Computed values

Compound & Space group & System & lab value & Functional & Remark & Result \\
\hline
iodine oxytrifluoride & P212121 & - & - & HSE06+D3 & - & calculated band-gap energy 5.0 eV \\
MgCoGe2O6 & C2/c & - & - & HSE06 hybrid DFT & without scattering by spins & κ_L along a at 300 K (HSE06, BTE) 12.08 W/m-K; HSE06 phonon thermal conductivity in the b direction at 300 K from Boltzmann transport theory 7.98 W/m-K; κ_L,c (300 K, BTE, HSE06) 7.70 W/m-K; isotropic average of κ_l at 300 K in the absence of isotopic disorder (HSE06 Boltzmann transport calculation) 9.58 W/m-K; maximum directional lattice thermal conductivity κ_lat at T = 300 K (BTE with HSE06 force constants) 13.22 W/m-K \\
kesterite AgCuZnSnSe4 & - & - & - & HSE06 hybrid DFT & - & κ_L along a at 300 K (HSE06, BTE) 2.46 W/m-K; HSE06 phonon thermal conductivity in the b direction at 300 K from Boltzmann transport theory 2.46 W/m-K; κ_L,c (300 K, BTE, HSE06) 2.39 W/m-K; phonon mean free path at 50% cumulative lattice thermal conductivity at 300 K (BTE, HSE06) 131.3 nm; isotropic average of κ_l at 300 K in the absence of isotopic disorder (HSE06 Boltzmann transport calculation) 2.45 W/m-K; fractional four-phonon scattering rate Γ_4/Γ_tot of heat-carrying phonons at 300 K from the HSE06 Boltzmann transport equation (BTE) 20.3 % \\
Hg2SnSiAs4 & I-4 & - & - & r²SCAN+rVV10 & - & enthalpy of formation 0.0 eV/atom \\
1T-hafnium(IV) telluride & P-3m1 & - & - & r²SCAN, with independent particles & - & imaginary part of the film's refractive index at 365 nm 0.80; film n at 365 nm 2.65 \\
VZnAl2 & P4/mmm & - & - & r2SCAN meta-GGA & - & K_0 109 GPa \\
Tl6Te3S & C2/m & (001) surface plane & - & r²SCAN+rVV10 & - & ionization energy 4.2 eV \\
Na4AgF5 & Immm & - & - & r²SCAN, harmonic & - & highest frequency in the r²SCAN phonon dispersion 411 cm^-1; lowest phonon frequency at cell-doubling wave vectors from r2SCAN (negative values denote imaginary modes) 42 cm^-1; edge wavenumber ratio ν_high/ν_low for the first gap in the r2SCAN lattice vibration spectrum (1 in the absence of a gap) 1; volumetric heat capacity at 298 K in the harmonic approximation (r2SCAN) 2.955 MJ/(m³·K) \\
BaGeTeO6 & P312 & - & - & r2SCAN meta-GGA & without LO-TO splitting & ω_max(Γ) 718 cm^-1 \\
Ba2Ta2O7 & Cmcm & - & - & r2SCAN meta-GGA & - & optical dielectric constant 4.32; min. optical phonon freq. (Γ point) 20 cm^-1; maximum zone-center phonon frequency with LO-TO splitting 869 cm^-1; mean infrared-active phonon frequency 24 cm^-1 \\
Ba2CuO3 & Immm & - & - & rev-vdW-DF2 & - & largest atom-resolved magnetic moment 0.18 μB; net magnetization 0.00 T; ferromagnetic stabilization energy relative to the lowest competing magnetic order -7 meV per magnetic atom \\
PtTe5 & P2/m & - & - & r²SCAN+rVV10 & - & mean atomic volume 29 Å^3/atom \\
Ti3TlN & Pm-3m & - & - & DFT (PBEsol) & - & enthalpy of formation -0.9 eV/atom \\
Gd2WO6 & P212121 & - & - & r²SCAN+U & the magnetic order is undecided & magnetic moment per atom 0.0 μB per atom \\
Na5Ge2 & R-3m & - & - & r²SCAN+rVV10 & - & mean atomic volume 23 Å^3/atom \\
Cu2TiTe3 & C2/m & - & - & r2SCAN meta-GGA & - & magnetic moment per atom 0.0 μB per atom \\
Sn2SiS6 & C2/c & - & - & r²SCAN+rVV10 & - & κ_L along a at 300 K (BTE, r2SCAN) 1.09 W/m-K; κ_ph(300 K) parallel to b from the Peierls–Boltzmann equation at the r²SCAN level 0.73 W/m-K; lattice contribution to the c-axis thermal conductivity at 300 K from Boltzmann transport theory at the r2SCAN level 0.62 W/m-K; phonon mean free path at 50% cumulative lattice thermal conductivity at 300 K (BTE, r2SCAN) 11.5 nm; mean κ_lat at 300 K with no phonon–isotope scattering (r2SCAN phonon BTE) 0.83 W/m-K; 4-phonon to total scattering rate ratio for heat-carrying modes (phonon BTE, r2SCAN, 300 K) 30.2 % \\
NaLiZn3O4 & Cm & (100) surface plane & - & r2SCAN meta-GGA & may be polar & surface energy per unit area 0.9 J/m² \\
Pd5Te6 & C2/m & - & - & phonons alone in r²SCAN, at 300 K & - & electronic mean free path ℓ at T = 300 K calculated with r²SCAN 2.5 nm \\
Bi2O2Se & I4/mmm & - & volume 18.49 Å³/atom (diffraction) & HSE06 hybrid DFT & - & mean atomic volume 18 Å^3/atom \\
alpha-gallium germanium telluride & - & - & - & ensemble Monte Carlo (on r²SCAN's valleys corrected by HSE06) & - & electron drift velocity at 20 kV/cm 0.512 10⁷ cm/s \\
CaZrN2 & R-3m & - & - & r2SCAN meta-GGA & - & κ_L along a at 300 K (BTE, r2SCAN) 14.72 W/m-K; κ_ph(300 K) parallel to b from the Peierls–Boltzmann equation at the r²SCAN level 14.72 W/m-K; lattice contribution to the c-axis thermal conductivity at 300 K from Boltzmann transport theory at the r2SCAN level 8.64 W/m-K; phonon mean free path at 50% cumulative lattice thermal conductivity at 300 K (BTE, r2SCAN) 20.5 nm; mean κ_lat at 300 K with no phonon–isotope scattering (r2SCAN phonon BTE) 13.01 W/m-K; 4-phonon to total scattering rate ratio for heat-carrying modes (phonon BTE, r2SCAN, 300 K) 8.3 % \\
Zr3Zn3N & Fd-3m & (111) surface plane & - & r2SCAN meta-GGA & - & surface energy per unit area 1.8 J/m² \\
MnAl2O4 spinel & Fd-3m & - & ordered moment 3.91 μB (cubic, for Mn, 4.2 K) & r2SCAN meta-GGA & - & largest atom-resolved magnetic moment 3.95 μB; net magnetization 0.00 T; ferromagnetic stabilization energy relative to the lowest competing magnetic order -40 meV per magnetic atom \\
Mo2Si & I4/mcm & - & - & r2SCAN meta-GGA & - & superconducting gap variation across the Fermi surface (r2SCAN, SOC-corrected where applicable) 37 %; clean-limit London penetration depth (r2SCAN, with any spin-orbit correction) 53 nm; ξ_0 (clean limit, r2SCAN + any SOC correction) 71 nm; product λ⟨ω²⟩ of EPC constant and mean square phonon frequency in r2SCAN, with any SOC correction 368 meV²; logarithmic average phonon frequency ω_log in r2SCAN, including any spin-orbit correction 20.3 meV \\
Ag2CdSiSeS3 & Pc & - & - & HSE06 with spin-orbit coupling & - & difference between the direct and fundamental band gaps (HSE06+SOC) 0.00 eV; E_g(HSE06) − E_g(HSE06+SOC) 0.02 eV \\
PbTiS2 & R-3m & - & - & r²SCAN+rVV10 & - & enthalpy of formation -1.2 eV/atom \\
Li3Ca2SbO6 & C2/m & - & - & r2SCAN meta-GGA & - & ρ 3.80 g/cm^3; energy relative to competing phases 24 meV/atom; E_coh 4.77 eV/atom \\
dipotassium cyanamide & C2/m & - & - & optB86b-vdW & - & enthalpy of formation -0.6 eV/atom \\
zirconium monosulfide & P4/nmm & - & - & r2SCAN meta-GGA & - & reflectivity difference ΔR between polarisations at λ = 633 nm 32 points; mean imaginary relative permittivity ε″ due to interband transitions in the 800–2500 nm range 16.7; spectrally averaged (700–1350 nm) volume-normalised absorption of a small nanosphere in water 4.5 μm² per μm³; spectrally averaged (400–700 nm) volume-normalised absorption of a small nanosphere in water 26.0 μm² per μm³ \\
Hf3Se2 & I4/mmm & - & - & r²SCAN+D4 & - & magnetic moment per atom 0.0 μB per atom \\
NaHf3S6 & P-3m1 & (0001) surface plane & - & r²SCAN+rVV10 & - & surface energy per unit area 0.2 J/m² \\